First-principles data

compound, space group, case, experiment, theory, theoretical band gap [eV]
scheelite-type O₄VY, -, -, O4VY (I41/amd): band gap = 3.8 eV, HSE12, 4.9
V₂MoAl intermetallic, #40, -, -, r2SCAN+SOC, 0.0
C₂PTi₃, #194, -, -, HSE12s, 0.0
ordered GeS₀.₂Se₀.₈, #12, -, -, AM05, 0.0
K7TaO6, R3, -, -, DD-RSH-CAM, 5.3
silver fluoride AgF₂, #14, "(001) biaxial strain, ε = +1%", "unstrained AgF2 (alpha-AgF2, Pbca): band gap = 2.2 eV (ceramic, spectroscopic ellipsometry)", PBEsol, 0.0
barium magnesium silver germanide BaMg₂AgGe, #107, -, -, PBEsol, 0.0
barium indium phosphide BaIn₂P₂, #166, -, -, r2SCANh, 0.8
LiO, P-6m2, at 4 GPa, "LiO (P63/mmc) at ambient pressure: optical gap = 3.0 eV (powder, 295 K, UV/Vis diffuse reflectance)", HSE06, 3.7
calcium lead bromide Ca₂PbBr₆, #12, -, -, vdW-DF2, 3.3
TiAuAl intermetallic, #216, same cell size and shape as HfAuAl, -, PBEsol+DMFT, 0.5
O₈SSeTe₂, #8, "(010) biaxial strain, ε = +2%", -, HSE06, 4.2